With MACE-MPA-0 (machine-learned potential), we obtain for Hf3Zr2TiGe3 [No. 38] a cell volume per atom of 18.9 Å³ per atom.
With LDA, we obtain for Ti2WAl9 [No. 69] a cell volume per atom of 14.8 Å³ per atom.
Calculations on Ra2Bi3SbO12 [No. 5] with PBEsol (remark: doubtful: the cell isn't fully relaxed) yield a cell volume per atom of 17.6 Å³ per atom.
With r2SCAN, we obtain for K2AgAuSeS [No. 8] a cell volume per atom of 26.3 Å³ per atom.
Calculations on Hf2FeCo3Ni3 [No. 1] with r2SCAN yield a cell volume per atom of 12.8 Å³ per atom.
Experiment gives Zn3As2O8 (P21/c) a volume of 11.87 Å³/atom (diffraction). Calculations on Zn3As2O8 [P-1] with r2SCAN yield a cell volume per atom of 12.2 Å³ per atom.
With N12, we obtain for LiSbS [No. 11] a cell volume per atom of 22.8 Å³ per atom.
With PBEsol, we obtain for ordered MgPbSe1.5Te0.5 [No. 1] (remark: doubtful: it relaxed to a cell whose proportions differ from the given one's by over 8%) a cell volume per atom of 25.9 Å³ per atom.
Calculations on Cs2NaScH6 [No. 225] with PBEsol yield a cell volume per atom of 17.5 Å³ per atom.
With rVV10, we obtain for Sb2SSeI2 [No. 6] a cell volume per atom of 34.2 Å³ per atom.
With r2SCAN, we obtain for Heusler alloy TiRu2Ge a cell volume per atom of 13.8 Å³ per atom.
Calculations on ScIrAl2 [No. 63] with r2SCAN+SOC yield a cell volume per atom of 17.2 Å³ per atom.
Calculations on SnGe5Se3S3 [No. 8] with PET-OMat-S (machine-learned potential) yield a cell volume per atom of 23.3 Å³ per atom.
Calculations on CsTiTeSe [No. 9] with PBEsol yield a cell volume per atom of 37.1 Å³ per atom.
With r2SCAN, we obtain for Na2LiCa6N3Se3 [No. 12] a cell volume per atom of 19.9 Å³ per atom.
With WC, we obtain for BaSrLaFeO6 [No. 216] (remark: not the ground state) a cell volume per atom of 14.3 Å³ per atom.
Calculations on Cu3NiAl6 [Amm2] with HISS yield a cell volume per atom of 13.6 Å³ per atom.
With r2SCAN+D3(BJ), we obtain for HfS2 [No. 227] a cell volume per atom of 22.6 Å³ per atom.
With PET-OMat-S (machine-learned potential), we obtain for ordered Zr0.5Ti0.5CoGe [No. 31] a cell volume per atom of 14.8 Å³ per atom.
With PBEsol, we obtain for Y3Cu2AgAl3 [P-6] a cell volume per atom of 19.3 Å³ per atom.
With r2SCAN, we obtain for In2BSb3 [No. 119] a cell volume per atom of 29.0 Å³ per atom.
Experimentally, WP2 (Cmc21) has a volume of 14.64 Å³/atom (diffraction). With PBEsol, we obtain for WP2 [Cmc21] a cell volume per atom of 14.5 Å³ per atom.
With PBEsol, we obtain for LiNbO3-type ZnGeO3 [R3c] a cell volume per atom of 9.6 Å³ per atom.
Calculations on FrCuAs [No. 12] with PBEsol yield a cell volume per atom of 30.9 Å³ per atom.
Calculations on Pd6Au5Ag [No. 10] with PET-MAD-S 1.6 (machine-learned potential) yield a cell volume per atom of 16.3 Å³ per atom.
With r2SCAN, we obtain for TaRh4 [I4/mmm] a cell volume per atom of 14.5 Å³ per atom.
Calculations on Ti2NbNi3Cu3Al3 [No. 44] with MACE-MPA-0 (machine-learned potential) yield a cell volume per atom of 13.4 Å³ per atom.
With PBEsol, we obtain for Hf3Sb [No. 82] a cell volume per atom of 21.7 Å³ per atom.
With PBEsol, we obtain for ordered Na0.25Li0.75BC [No. 187] a cell volume per atom of 8.2 Å³ per atom.
Calculations on SrCaZnP2 [No. 36] with PBEsol yield a cell volume per atom of 22.6 Å³ per atom.
As measured, Y2S3 (P21/m) has a volume of 23.57 Å³/atom (293 K, diffraction). With HSE06, we obtain for Y2S3 [Pnma] a cell volume per atom of 21.5 Å³ per atom.
With PBEsol, we obtain for HfCoSi [No. 129] a cell volume per atom of 14.3 Å³ per atom.